{"compound": "orthorhombic GeSi2N4", "space_group": "Imma", "system": "+1.2% uniaxial strain along [100]", "method": "PBEsol", "V/N [Å^3/atom]": 8.9}
{"compound": "AgCu2Al", "space_group": "R-3m", "system": "at 4 GPa", "method": "PBE", "V/N [Å^3/atom]": 13.7}
{"compound": "VBi2CrO6", "space_group": "C2/c", "method": "PBE+U", "V/N [Å^3/atom]": 12.7}
{"compound": "orthorhombic AlGaInN3", "space_group": "Cmc21", "method": "CHGNet 0.3.0 (machine-learned potential)", "V/N [Å^3/atom]": 12.6}
{"compound": "27R-SiC", "space_group": "R3m", "system": "+1.6% uniaxial strain along [11-20]", "method": "PET-MAD-S 1.6 (machine-learned potential)", "V/N [Å^3/atom]": 10.5, "expt.": "unstrained SiC (27-layer polytype, R3m): volume 10.34 Å³/atom (diffraction)"}
{"compound": "L12 Cu3Au", "space_group": "Pm-3m", "method": "PW91", "V/N [Å^3/atom]": 13.5, "expt.": "volume 13.08 Å³/atom (diffraction)"}
{"compound": "orthorhombic Ba2OI2", "space_group": "Ibam", "system": "-2.25% biaxial strain in the (001) plane", "method": "PBE", "V/N [Å^3/atom]": 36.2}
{"compound": "kesterite-type SnNiCu2S4", "system": "-0.75% biaxial strain in the (001) plane", "method": "SevenNet-l3i5 (machine-learned potential)", "V/N [Å^3/atom]": 19.4}
{"compound": "HfMoN2", "space_group": "P4/mmm", "method": "PBE", "V/N [Å^3/atom]": 10.9}
{"compound": "CdI2-type SnSe2", "system": "-1% uniaxial strain along [1-100]", "method": "PBE+D3(BJ)", "V/N [Å^3/atom]": 25.5, "expt.": "unstrained SnSe2 (P-3m1): volume 25.74 Å³/atom (diffraction)"}
{"compound": "trigonal CrNbC", "space_group": "P3m1", "method": "r2SCAN", "V/N [Å^3/atom]": 11.9}
{"compound": "monoclinic Mo3W", "space_group": "P2/m", "system": "-1.5% biaxial strain in the (001) plane", "method": "PET-MAD-S 1.6 (machine-learned potential)", "V/N [Å^3/atom]": 15.6}
{"compound": "CuPt-ordered GaInSb2", "method": "PBE", "V/N [Å^3/atom]": 33.7}
{"compound": "monoclinic Al2GaInAs2Sb2", "space_group": "Pm", "method": "PBE", "V/N [Å^3/atom]": 28.4}
{"compound": "trigonal SnSi5C6", "space_group": "P3m1", "method": "PBE", "V/N [Å^3/atom]": 11.4}
{"compound": "tetragonal HfZrPb2O6", "space_group": "P4mm", "method": "RPBE", "V/N [Å^3/atom]": 15.2}
{"compound": "tetragonal Cu3Cl2Br", "space_group": "I4/mmm", "method": "PBE", "V/N [Å^3/atom]": 18.1}
{"compound": "trigonal YGe2InTe5", "space_group": "P3m1", "method": "rev-vdW-DF2", "V/N [Å^3/atom]": 30.1}
{"compound": "orthorhombic PdCo3B2", "space_group": "Fmm2", "system": "+3% uniaxial strain along [001]", "method": "PBEsol", "V/N [Å^3/atom]": 9.3}
{"compound": "monoclinic Nb5TaN6", "space_group": "C2/m", "system": "-2% biaxial strain in the (001) plane", "method": "PBEsol", "V/N [Å^3/atom]": 10.3}
{"compound": "CdZn2SeTe2", "space_group": "Cm", "method": "LDA", "V/N [Å^3/atom]": 27.2}
{"compound": "hexagonal Sr2NaAsI2", "space_group": "P-6m2", "method": "rSCAN", "V/N [Å^3/atom]": 35.9}
{"compound": "monoclinic In6TeSe2S3", "space_group": "Cm", "system": "-1.2% uniaxial strain along [100]", "method": "PBE+D3(BJ)", "V/N [Å^3/atom]": 28.7}
{"compound": "trigonal Al3Cu2", "space_group": "P-3m1", "system": "+1.6% biaxial strain in the (0001) plane", "method": "PET-OMat-S (machine-learned potential)", "V/N [Å^3/atom]": 15.2}